{"compound": "TiPt2SeTe5", "space_group": "P3m1", "system": "on the lattice of HfPt2SeTe5", "method": "PBE+D3(BJ)", "magnetic moment [μ_B/atom]": 0.04}
{"compound": "Sr₆N₂BiSb", "space_group": "Fm3̄m, cubic", "method": "GGA-PBE", "E_f [eV atom⁻¹]": -0.90}
{"compound": "SiGe", "space_group": "P63mc", "system": "-3% biaxial strain in the (0001) plane", "method": "DFT-LDA", "energy relative to the unstrained structure [meV per atom]": 26.57, "mean in-plane normal stress in the tension-positive convention [GPa]": -7.200}
{"compound": "Ca₂TiSnO₆", "space_group": "P4/mmm, tetragonal", "method": "SevenNet-l3i5 (machine-learned potential)", "volume [A^3/atom]": 12.6}
{"compound": "Co4NiSi10", "space_group": "C2/m", "system": "+1.6% uniaxial strain along [001], other dimensions held", "method": "GFN1-xTB (tight binding)", "energy relative to the unstrained structure [meV per atom]": 2.160, "uniaxial tensile stress (negative in compression) [GPa]": 2.800}
{"compound": "wurtzite GaP", "system": "+1% uniaxial strain along [11-20]", "method": "MS2", "volume [A^3/atom]": 20.8, "measured": "unstrained GaP (F-43m): volume 20.24 Å³/atom (diffraction)"}
{"compound": "orthorhombic BaTiO₃", "system": "-2.4% biaxial strain in the (100) plane", "method": "SevenNet-l3i5 (machine-learned potential)", "volume [A^3/atom]": 13.2, "measured": "unstrained BaTiO3 (Amm2): volume 12.87 Å³/atom (diffraction)"}
{"compound": "Sr₂LaNbO₆", "space_group": "Pmm2, orthorhombic", "system": "+3% biaxial strain in the (001) plane, other dimensions held", "method": "GGA-PBEsol", "remark": "doubtful", "hole effective mass (harmonic mean over directions) [m_0]": 3.692}
{"compound": "LuSiGeNbO₈", "space_group": "I4̄m2, tetragonal", "system": "at 2 GPa", "method": "HSE06+D3(BJ)-ATM", "calculated energy band gap [eV]": 4.44}
{"compound": "Co₄GeSi₃", "space_group": "R3, rhombohedral", "system": "at 3 GPa", "method": "PET-OMAD-S+D3(BJ) (machine-learned potential)", "volume [A^3/atom]": 10.4}
{"compound": "AgCrS₂", "space_group": "R3m, rhombohedral", "method": "GGA-PBE", "maximum local spin moment [Bohr magnetons]": 2.718, "measured": "ordered moment 2.66 μB (for Cr, at 1.5 K, by neutron diffraction, on a powder)"}
{"compound": "Ge₂Sc₂Te₅", "space_group": "Cm, monoclinic", "method": "SevenNet-0 (machine-learned potential)", "wavenumber of the lowest-lying optical phonon at the Brillouin zone centre (negative if imaginary) [cm-1]": 31.62}
{"compound": "rock-salt ZrN", "space_group": "Fm3̄m, cubic", "method": "WC", "remark": "without LO-TO splitting", "highest Γ-point phonon frequency [cm-1]": 493}
{"compound": "LaAlO₃", "space_group": "P3m1, trigonal", "method": "GGA-PBE", "volume [A^3/atom]": 13.8, "measured": "LaAlO3 (Pm-3m): volume 11.08 Å³/atom (diffraction)"}
{"compound": "MgHg₇S₆Se₂", "space_group": "P3m1, trigonal", "method": "r²SCAN", "volume [A^3/atom]": 26.5}
{"compound": "CSi5", "space_group": "P3m1", "method": "GGA-PBE", "volume [A^3/atom]": 17.0}
{"compound": "MnP-type NiSi", "system": "at 3 GPa", "method": "r²SCAN", "distance from Si to its farthest first-shell neighbor [angstrom]": 2.632, "relative volume change [%]": -1.632}
{"compound": "Mo₃SnS₅Se₃", "space_group": "P3m1, trigonal", "system": "-3% uniaxial strain along [11-20], other dimensions held", "method": "DFT-LDA", "calculated energy band gap [eV]": 0.00}
{"compound": "NbWS₂Se₂", "space_group": "Cm, monoclinic", "method": "rev-vdW-DF2", "density of states within about 0.2 eV of the Fermi energy [states/eV per atom]": 0.516}
{"compound": "zinc-blende ZnSe", "system": "-1.5% biaxial strain in the (001) plane", "method": "PET-MAD-S 1.6 (machine-learned potential)", "volume [A^3/atom]": 22.4, "measured": "unstrained ZnSe (F-43m): volume 22.76 Å³/atom (diffraction)"}
{"compound": "NiRh₄Al₅", "space_group": "P4/m, tetragonal", "method": "GGA-PBE", "remark": "doubtful: it includes the strain energy of another functional's geometry", "E_f [eV atom⁻¹]": -0.96}
{"compound": "HfTiO4", "space_group": "Pmmm", "system": "-1.2% uniaxial strain along [100]", "method": "GGA-PBEsol", "hole effective mass (harmonic mean over directions) [m_0]": 2.385, "energy relative to the unstrained structure [meV per atom]": 2.053, "uniaxial tensile stress (negative in compression) [GPa]": -4.666}
{"compound": "orthorhombic GeTe", "method": "rev-vdW-DF2", "theoretical density [g/cc]": 6.151, "avg. NN distance r_NN [angstrom]": 2.906, "lattice parameter along the a axis [angstrom]": 11.99, "b-axis length [angstrom]": 4.227, "c [angstrom]": 4.265, "mean distance d_avg of the 3 nearest atoms from the Te site [angstrom]": 2.918, "measured": "GeTe (rhombohedral, R3m): density 6.19 g/cm³"}
{"compound": "WS₃", "space_group": "P4/ncc, tetragonal", "method": "GGA-PBE", "theoretical density [g/cc]": 4.184, "avg. NN distance r_NN [angstrom]": 2.225, "lattice parameter along the a axis [angstrom]": 5.848, "mean distance between the S site and its first-shell neighbors [angstrom]": 2.294}
{"compound": "Ga₂AlP₂As", "space_group": "P3m1, trigonal", "method": "GGA-PBEsol", "volume [A^3/atom]": 21.0}
{"compound": "Mo₂S₃Se", "space_group": "P3̄m1, trigonal", "method": "GFN1-xTB (tight binding)", "remark": "doubtful: it relaxed to a cell whose proportions differ from the given one's by over 8%", "hole effective mass (harmonic mean over directions) [m_0]": 1.087}
{"compound": "TiS₂", "space_group": "I4̄2d, tetragonal", "system": "at 1.5 GPa", "method": "GFN1-xTB (tight binding)", "remark": "doubtful: it relaxed to a cell whose proportions differ from the given one's by over 8%", "volume [A^3/atom]": 20.5, "measured": "TiS2 (C2/m) at ambient pressure: volume 39.12 Å³/atom (diffraction)"}
{"compound": "Ge₃S₂Se", "space_group": "P3̄m1, trigonal", "method": "r²SCAN", "shear modulus (VRH average) [GPa]": 51.21, "Young's modulus (Voigt–Reuss–Hill average) [GPa]": 122.0, "c11 [GPa]": 129.3, "c12 [GPa]": 26.64, "c13 [GPa]": 41.81, "c33 [GPa]": 114.6}
{"compound": "TiWGe2Si2", "space_group": "C2", "method": "PET-OMat-S (machine-learned potential)", "volume [A^3/atom]": 14.8}
{"compound": "Na₄Ag₄Se₂TeS", "space_group": "I4mm, tetragonal", "system": "+0.8% uniaxial strain along [100]", "method": "RPBE", "calculated smallest direct gap [eV]": 0.506}
{"compound": "Ba2BiSbS6", "space_group": "C2/m", "system": "+1.5% uniaxial strain along [100]", "method": "GGA-PBE", "remark": "doubtful", "density of states within about 0.2 eV of the Fermi energy [states/eV per atom]": 0.140}
{"compound": "NiAgIn4", "space_group": "I422", "system": "+1% biaxial strain in the (001) plane", "method": "RPBE", "density of states within about 0.2 eV of the Fermi energy [states/eV per atom]": 0.496}